Fe2AlB2 [Cmmm] was studied in PBEsol+SOC, where its density of electronic states g(E) within roughly 0.4 eV on either side of the Fermi level equals 0.497 states/eV per atom, its largest on-site spin moment equals 1.205 μB and its largest magnitude of the atomic orbital moment μL equals 0.005 μB. Experimentally, it has an ordered moment of 1 μB (orthorhombic AlFe2B2 type, powder, for Fe, magnetometry).

Within hybrid DFT (HSE06), a neutral F vacancy in FrOsF6 [R-3] (24-atom cell) is found to have a calculated width of the largest electronic gap close to EF of 2.501 eV, a calculated energy of the lowest unoccupied state relative to the highest occupied state of 2.501 eV, a net spin magnetisation per cell of 10 μB and a largest on-site spin moment of 2.189 μB.

Within hybrid DFT (HSE06), Ti₄RuAlN₂ [P-6m2] is found to have a calculated E_gap of 0.00 eV.

Al substituting for Si in Hf2PdSi2 [Immm] (1 in 16) was studied in rev-vdW-DF2 (remark: doubtful: it includes the strain energy of another functional's geometry), where its substitution energy E_sub equals 0.86 eV.